Simulation summary

* Fe2P-type Pd₂Ge, +4.5% isotropic strain within the (101̄0) plane: r2SCAN+rVV10 computed band gap 0.0 eV
* ordered In₀.₁Ga₀.₁Al₀.₈As (Cm), (100) in-plane biaxial strain of +2%, no out-of-plane cell relaxation: HSE06@PBE computed band gap 1.6 eV
* Hf₅CuSn₃ (P6₃/mcm): WC computed band gap 0.0 eV
* lead metagermanate (Pm3̄m), -2% axial strain in the [001] direction: vdW-DF-cx computed band gap 0.0 eV; vs experiment: PbGeO3 (phase not stated): optical gap = 3.94 eV (powder, nanostructure, flower-like microstructures of nanorods 100-300 nm wide, optical absorption edge)
* ordered In₀.₈Ga₀.₂P₀.₈As₀.₂ (Cm): GLLB-SC computed band gap 1.2 eV
* titanium(IV) sulfide (P6₃/mmc), ε = -1.5% along [0001], all other strain components zero: DFT (PBEsol) computed band gap 0.0 eV; vs experiment: unstrained TiS2 (P-3m1): band gap = 0.2 eV (approximate, degenerate semiconductor)
* CsCl-type CsAu (Pm-3m): DFT (LDA) computed band gap 0.7 eV; vs experiment: band gap = 2.5 eV
* Sr₂OSe (R3̄m), at the lattice parameters of Sr₂OTe: GW (G0W0 from PBE) computed band gap 3.0 eV